Calculated properties

Crystal; Symmetry; Method; Heat of formation [eV atom⁻¹]; lab value
C15 NbCr2; #227; DFT-PBE; -0.03; formation enthalpy = -8.701 kJ/mol (drop solution calorimetry)
olivine cobalt orthosilicate; -; MS2; -1.79; formation enthalpy = -353 kcal/mol, or -2.19 eV/atom (single crystal, 298 K)
NbAu2; #191; r2SCAN0; -0.16; -
SrB4O7 (strontium tetraborate); #31; optB88-vdW; -2.84; formation enthalpy = -3332.6 kJ/mol, or -2.8783 eV/atom (orthorhombic, 298 K)
full-Heusler Ni2MnSn; -; r2SCAN+D4; -0.26; formation enthalpy = -119 kJ/mol (give or take 0.03, by high-temperature direct reaction calorimetry)
Li2WO4; R-3; DFT-PBEsol; -2.28; formation enthalpy = -1603.7 kJ/mol, or -2.3745 eV/atom (hexagonal, 298 K)
wurtzite beryllium oxide; -; DFT-r2SCAN; -2.98; formation enthalpy = -599 kJ/mol (298 K)
KSb5S8; Pc; r2SCAN+rVV10, corrected for spin-orbit coupling; -0.48; -
cubic germanium telluride; -; PBE0; -0.01; GeTe (R3m): formation enthalpy = -7.8 kcal/mol (298 K)
RbSc(SeO3)2; P63mc; MS2; -1.82; -
FeSi-type manganese monosilicide; -; revTPSS; -0.60; formation enthalpy = -60.2 kJ/mol
α-bismuth niobate; -; r2SCAN+D4; -2.35; -
B1 cadmium oxide; -; optB88-vdW; -1.22; formation enthalpy = -61 kcal/mol (NaCl structure)
RuO2 (ruthenium dioxide); #136; revPBE+D3; -0.89; formation enthalpy = -72.8 kcal/mol (298 K)
orthorhombic cadmium stannate; -; r2SCAN+rVV10; -1.62; -
tetragonal magnesium hydride; -; r2SCANh; -0.27; formation enthalpy = -73.2 kJ/mol (α, rutile)
K2Au2SnS4; #2; DFT-r2SCAN; -0.80; -
wurtzite-stannite Cu2CdSiS4; -; r2SCAN+rVV10; -0.64; -
Lu2O3 (lutetium oxide); #206; LAK; -3.83; formation enthalpy = -1878.2 kJ/mol (298.15 K)
cooperite (platinum(II) sulfide); -; r2SCANh; -0.62; formation enthalpy = -82.5 kJ/mol (298 K)
L12 TmIn3; -; BLYP; -0.27; -
Ba2GdInTe5; Cmc21; revPBE+D3; -1.31; -
cubic Laves phase LaRh2; -; AM05; -0.65; -
ThS (thorium monosulfide); #225; vdW-DF2; -1.82; formation enthalpy = -399.6 kJ/mol (cubic, 298 K)